Simulation summary

PBEsol gives an atomically thin sheet of S2 Se4 V3 an avg. NN distance r_NN of 2.384 Å, a vertical height h between the lowest and highest atoms of 3.205 Å, a lattice constant a of 5.576 Å, a lattice parameter b of 9.662 Å and a mean bond length between the V site and its 6 nearest neighbours of 2.420 Å. TPSS gives HfSi4C3Ge2 (space group I-4m2) (-3% uniaxial strain along [001]) a computed energy gap of 0.00 eV. PBEsol predicts that orthorhombic PtSi (space group Pnma) (at 1.5 GPa) has a computed energy gap of 0.00 eV. Measurements on PtSi (B31, Pnma) at ambient pressure find a band gap of 0 eV (a metal, no gap). PBEsol predicts that fcc cobalt has a lattice constant a of 3.477 Å, a volumetric mass density of 9.313 g/cm³ and an avg. NN distance r_NN of 2.459 Å. Experimentally, it has a = 3.55 Å (fcc (β), 293 K) and a density of 8.8 g/cm³ (fcc, 298 K). PET-MAD-S 1.6 (machine-learned potential) gives orthorhombic O5 Sn1 W1 (space group No. 31) a mean atomic volume of 14.0 Å³ per atom. SCAN gives tetragonal Ag1 Cu1 In2 Se4 (space group No. 82) (remark: doubtful: so small a gap may close between the k-points) a computed energy gap of 0.02 eV. As measured, Ag1 Cu1 In2 Se4 (alloy, I-42d) has a band gap of 1.09 eV (film, 300 K, optical transmission). LDA gives monoclinic Mo1 Nb2 W2 (space group No. 12) a shortest center-to-vertex distance in the Mo coordination polyhedron of 2.718 Å and a distance from Mo to its farthest first-shell neighbor of 2.753 Å. revTPSS gives orthorhombic C2 Hf1 W1 (space group No. 25) a formation energy per atom of -0.17 eV per atom. PBE predicts that rhombohedral C2 Ta1 V1 (space group No. 166) (+2.25% uniaxial strain parallel to [0001]) has a lattice constant a of 3.063 Å, a length of lattice vector c of 15.22 Å, a volumetric mass density of 10.31 g/cm³, an avg. NN distance r_NN of 2.159 Å, a shortest center-to-vertex distance in the V coordination polyhedron of 2.141 Å and a distance from V to its farthest first-shell neighbor of 2.141 Å. PBE gives tetragonal Au2 Cu2 In1 Sb1 (space group No. 107) (remark: doubtful: it includes the strain energy of another functional's geometry) a formation energy per atom of -0.06 eV per atom. PET-OMat-S (machine-learned potential) gives SnSiGe2 (space group P3m1) (-3% uniaxial strain along [11-20]) a mean atomic volume of 25.6 Å³ per atom. PBE predicts that rhombohedral Li1 Na1 Nb2 S6 (space group No. 155) has a volumetric mass density of 3.298 g/cm³, an avg. NN distance r_NN of 2.470 Å, a lattice constant a of 6.579 Å, a length of lattice vector c of 16.45 Å and a mean radius of the first coordination shell around the sulfur site of 2.451 Å.